First-principles data

| formula | space group | system | theory | remark | result | experimental value |
|---|---|---|---|---|---|---|
| In2SbBi | P21/m | +2.4% biaxial strain in the (001) plane | TPSS | - | density of states within about 0.2 eV of the Fermi level 0.259 states/eV per atom | - |
| ordered Sn0.1Si0.4Ge0.5 | R3m | -2% biaxial strain in the (11-20) plane | DFT (PBE) | - | volume 22.8 Å³/atom | - |
| BiSbSeTe2 | - | sheet, +1.5% uniaxial strain along a shortest lattice vector | DFT (PBEsol) | - | transverse strain in the plane -0.361 % | - |
| C54 TiSi2 | Fddd | +1% uniaxial strain along [001] | DFT (PBEsol) | - | density of states within about 0.2 eV of the Fermi level 0.379 states/eV per atom | - |
| BaTiO3 | Amm2 | -1.2% biaxial strain in the (001) plane | PBE0 | - | calculated smallest direct gap 4.624 eV | unstrained BaTiO3 (tetragonal, P4mm): smallest direct gap = 3.13 eV (single crystal, 298 K, from k^2 extrapolation, optical absorption edge) |
| ordered ZnSe0.5Te0.5 | P-4m2 | +2% uniaxial strain along [110] | DFT (PBE) | - | mean transverse strain -0.682 % | - |
| AlGa5N6 | R3 | - | r2SCAN meta-GGA | - | formation energy -0.85 eV/atom | - |
| Zn2MnLa | P4/mmm | - | SevenNet-l3i5 (machine-learned potential) | - | lowest optical phonon at the zone centre (negative if imaginary) 92.08 cm⁻¹ | - |
| Ba2ZrSnO6 | P4/mmm | - | B3LYP | - | calculated smallest direct gap 4.501 eV | BaZr0.5Sn0.5O3 (alloy, Pm-3m): band gap = 4.2 eV (UV-vis diffuse reflectance at room temperature) |
| rhombohedral graphite (C) | R-3m | started as R-3m (form 1) | rVV10 | - | shear modulus (Hill average) 113.0 GPa; Young's modulus (Hill average) 273.1 GPa; elastic constant C11 1037 GPa; elastic constant C12 182.0 GPa; elastic constant C13 -4.06 GPa; elastic constant C33 42.18 GPa | C (diamond, Fd-3m): shear modulus = 534 GPa (natural diamond), Young's modulus = 1141 GPa (indenter tip) |
| PdCs2I6 | Fm-3m | +2% uniaxial strain along [110] | DFT (PBE) | - | calculated band gap 0.00 eV | - |
| SiC3 | Pmm2 | at 8 GPa | r2SCAN meta-GGA | - | density of states within about 0.2 eV of the Fermi level 0.062 states/eV per atom | - |
| SnLi8O6 | R-3 | +2% biaxial strain in the (10-10) plane, other dimensions held | rigid-ion Morse (force field) | - | energy relative to the unstrained cell 5.855 meV/atom; mean in-plane stress, positive in tension 5.008 GPa | - |
| KAsO2 | Pbcm | -1% biaxial strain in the (100) plane | DFT (PBEsol) | - | volume 17.6 Å³/atom | unstrained KAsO2 (Pbcm): volume = 18.03 Å³/atom (diffraction) |
| ordered Hf0.25Zr0.5Ti0.25Si | Pm | -2% biaxial strain in the (001) plane | r2SCAN meta-GGA | doubtful: the average over energy may be far from the value at the Fermi level itself, and can even change the other way | density of states within about 0.4 eV of the Fermi level 0.299 states/eV per atom | - |
| 3C-GeC | - | +1% biaxial strain in the (001) plane | PBE0@PBE | - | calculated smallest direct gap 5.020 eV | - |